Crystal; Space group; System; Method; Remark; Result; expt.
Cd2SnO4; Pbam; -; DFT-PBEsol; -; enthalpy of formation -1.39 eV atom⁻¹; -
ZrSiN2O; No. 9; -; DFT-PBEsol; -; volume 15.3 Å³/atom; -
Rh2Sn; Pnma; (100) surface, 11.0 Å film; PET-OMAD-S (machine-learned potential); -; surface energy γ 1.73 J/m^2; -
CdZnS2; P3m1; (11-20) surface, 8.0 Å film; Stillinger-Weber (force field); -; surface energy γ 1.01 J/m^2; -
Si3As3N; P63/m; -; PET-MAD-S 1.6 (machine-learned potential); -; "Hill-averaged shear modulus GH 38.23 GPa; modulus of elasticity (Hill average) 98.54 GPa; second-order elastic constant C11 126.5 GPa; second-order elastic constant C12 52.12 GPa; second-order elastic constant C13 54.45 GPa; second-order elastic constant C33 124.7 GPa"; -
Al3GaAs3Sb; No. 6; -; rSCAN; doubtful: it includes the strain energy of another functional's geometry; enthalpy of formation -0.50 eV atom⁻¹; -
Al8P3As2Sb3; No. 6; -; mBJ; -; me* 0.33 m_0; -
Ag; Fm-3m; (111) surface, 7.2 Å film; DFT-PBEsol; doubtful: it includes the strain energy of another functional's geometry; surface energy γ 1.01 J/m^2; Ag (Fm-3m): mean surface energy 1.12 J/m² (polycrystal)
NiIrSi2; No. 31; Cu_Ir, 12.5% Cu; DFT-r2SCAN; -; "a 3.380 Å; unit-cell parameter b 5.288 Å; lattice parameter c 5.898 Å; mean dopant–neighbour distance over the 10 closest atoms 2.554 Å; relative change in mean atomic volume -0.779 %"; -
RuCo3Ni2; No. 47; (110)-oriented surface, 6.1 Å film; PET-OMat-S (machine-learned potential); -; surface energy γ 2.07 J/m^2; -
BaSrHf2Se12; -; ultrathin sheet; MS2; doubtful; electron work function 5.69 eV; -
SiGe; P21/m; Bi substituting for Ge (next to 3 Ge and 1 Si), under +2% of biaxial strain in the (001) plane ({110} on the underlying cubic axes), 1 in 16; DFT-PBEsol; -; calculated E_LUMO − E_HOMO 0.000 eV; -
sinoite (Si2N2O); -; (010)-oriented surface, 11.1 Å film; DFT (LDA); -; calculated lowest direct band-gap energy E_dir 3.153 eV; -
Si2CO6; No. 5; Si_C×, 36-atom cell, from the pure elements; PET-OMat-S (machine-learned potential); -; ΔEf -5.22 eV; -
InAlSb2; I-42d; Sn substituting for Sb, 1 in 16; DFT-HSE06; doubtful; total magnetic moment per cell 1 μB; -
AlN; No. 216; (110)-oriented surface, 6.2 Å film; r2SCAN+D3(BJ); -; calculated lowest direct band-gap energy E_dir 3.248 eV; AlN (F-43m): smallest direct gap 5.93 eV (film, spectroscopic ellipsometry)